LDA gives the SrMg2N2 (11-20) surface [P-3m1] (slab thickness = 5.5 Å) (remark: doubtful: the gap is so narrow that the bands may be crossed or inverted) a computed direct band gap of 0.142 eV. LDA gives PdNiSi2 [Pmc21] a DOS within ~0.2 eV of E_F of 0.260 states/eV per atom. PBE+D3 gives the (0001) surface of corundum-type In2O3 [R-3c] (9.7 Å film) a VBM depth below vacuum of 6.61 eV. When In2O3 (Ia-3) is measured, the ionisation energy is 8.15 eV. WC gives neutral V(Hf) in a sheet of HfSeTe (with +4.8% equibiaxial in-plane strain applied to a 36-atom cell) a computed maximum gap around the Fermi energy of 0.548 eV and a computed energy gap between occupied and unoccupied states of 0.019 eV. PBE predicts that Bi(Ge) (site 2 of 2) in HfZrGe2O8 [I-4] (1 out of 4) has a cell spin magnetic moment of 0.957 μB and a maximum spin magnetic moment on a single atom of 0.174 μB. SevenNet-l3i5+D3(BJ) (machine-learned potential) predicts that Se substituting for N in zinc-blende GaN [F-43m] (1 in 16) has a substitution energy of 2.21 eV. PBE gives Ge3Sn3P5N3 [P-6] (remark: doubtful: the cell and its end members may not have kept one structure) an energy of mixing ΔE_mix (reference states: Ge3Sn3N8 and Ge3Sn3P8, both in space group P-6) of 259.1 meV per atom. PET-OMat-S (machine-learned potential) gives the MnFeNi2 (1 1 0) surface [Pmmm] (slab thickness = 8.3 Å) an E_surf of 1.90 J/m^2. SevenNet-0 (machine-learned potential) gives Ag [Im-3m] a mean atomic volume of 18.1 A^3/atom. In the lab, Ag (Fm-3m) shows a volume of 17.05 Å³/atom (293 K, diffraction). PBE+D3(BJ) gives a sheet of ReSSe [P-3m1] (1 layer) an energy of cleavage of 0.64 J/m^2. HSE06@PBE predicts that a (1 1 0)-oriented surface of hieratite (potassium hexafluorosilicate) (slab thickness = 8.8 Å) has a computed electronic band gap of 8.76 eV. Experiment gives bulk K2SiF6 (Fm-3m) an optical gap of 9.6 eV (powder, 7.3 K, exciton peak in synchrotron VUV luminescence excitation spectrum). PBEsol gives neutral N(Ge) in Ge3Si3N8 [P-6] (28-site supercell) a cell spin magnetic moment of 0.999 μB and a maximum spin magnetic moment on a single atom of 0.338 μB. MACE-MPA-0 (machine-learned potential) gives MgCdZn2O4 [Cm] a G_H of 31.38 GPa and a Hill-averaged Young's modulus of 85.78 GPa. PET-OMat-S+D3(BJ) (machine-learned potential) predicts that neutral Cu(i) in WMoSe4 [P-6m2] (+3% biaxial (0001) strain, 24-atom supercell, elemental reference states) has a formation energy E_f of 1.20 eV. LDA+SOC gives neutral V(Te) (site 2 of 2) in SnGe2SeTe2 [Cm] (24-atom supercell, referenced to the pure elements) (remark: doubtful: it includes the strain energy of another functional's geometry) a formation energy E_f of 2.40 eV. PBE gives P(Sb) (site 5 of 5) in Ga4Al4As3Sb5 [P1] (1 out of 10) a substitution energy of -0.68 eV.